Task: estimate the LDA result for CdSiP2 chalcopyrite.
Answer: E_form -0.21 eV/atom
Experiment gives it a formation enthalpy of -108.8 kJ/mol.

Task: estimate the r2SCAN+D4 result for HoPO4 (space group I41/amd).
Answer: E_form -3.38 eV/atom
Experimentally, it has a formation enthalpy of -1972 kJ/mol, or -3.406 eV/atom (powder, 298.15 K, oxide-melt solution calorimetry).

Q: What does LAK give for PtPb (space group P63/mmc, no. 194)?
A: The lattice constant a is 4.494 Å and the c-axis length is 5.637 Å.
Experiment gives it a = 4.258, c = 5.467 Å (anti-NiAs type, 298 K).

Q: What does PBE give for rutile-type ZnF2?
A: The elastic stiffness c33 is 180 GPa, the elastic stiffness c44 is 31.7 GPa and the elastic stiffness c66 is 72.3 GPa.
As measured, ZnF2 (P42/mnm) has a C33 of 192.2 GPa, a C44 of 39.5 GPa and a C66 of 80.7 GPa.

Task: estimate the AM05 result for kagome Fe3Sn2.
Answer: net magnetic moment μ 1.19 μ_B/atom
In the lab, it shows a net moment of 1.18 μB/atom (roughly, at 5 K).

Task: estimate the OFR2 result for rocksalt CrN.
Answer: bulk modulus K 270 GPa
In experiments on CrN (Fm-3m), the bulk modulus is 257 GPa (powder, 300 K, synchrotron X-ray diffraction in a large-volume press).

Task: estimate the vdW-DF-cx result for orthorhombic K3SbS4.
Answer: atomic volume 28.5 Å³ per atom
As measured, it has a volume of 29.12 Å³/atom (diffraction).

Q: What does PBEsol give for rock-salt BaSe (space group Fm-3m)?
A: The atomic volume is 35.1 Å³ per atom.
In experiments on it, the volume is 35.94 Å³/atom (diffraction).

Task: estimate the r2SCAN0 result for beta-K2SO4 (remark: the highest polar mode's).
Answer: zone-centre transverse optical phonon frequency 1218 cm⁻¹

Task: estimate the r2SCAN0 result for C14 Laves phase NbFe2.
Answer: spin magnetic moment of Nb 0.72 μB and spin magnetic moment of Fe 3.25 μB

Q: What does LAK give for Ruddlesden–Popper Sr3Ti2O7 (space group I4/mmm)?
A: The atomic volume is 13.2 Å³ per atom.
In the lab, Sr3Ti2O7 (I4/mmm) shows a volume of 12.92 Å³/atom (diffraction).

Q: What does revPBE give for α-Cr2O3?
A: The spin magnetic moment of Cr is 2.28 μB.
Experiment gives it an ordered moment of 2.8 μB (corundum, for Cr, neutron diffraction).

Task: estimate the PBEsol result for rocksalt ScN.
Answer: lattice constant a 4.466 Å
Experimentally, it has a = 4.51 Å (rock-salt).

Q: What does optB86b-vdW give for cubic perovskite KTaO3?
A: The elastic stiffness c33 is 444 GPa, the elastic stiffness c44 is 100 GPa and the elastic stiffness c66 is 100 GPa.
Experimentally, it has a C44 of 107.1 GPa.

Q: What does vdW-DF-cx give for ZnSO4·7H2O (space group P212121, no. 19)?
A: The bulk modulus K is 28 GPa.

Task: estimate the PBE result for cotunnite-type SrH2 (space group Pnma).
Answer: E_form -0.54 eV/atom
Experiment gives SrH2 (Pnma) a formation enthalpy of -176.6 kJ/mol.